First-principles data

orthorhombic BaSiN2 in #64; evGW0; computed E_gap 4.8 eV [observed: band gap 4.1 eV (powder, diffuse reflectance)]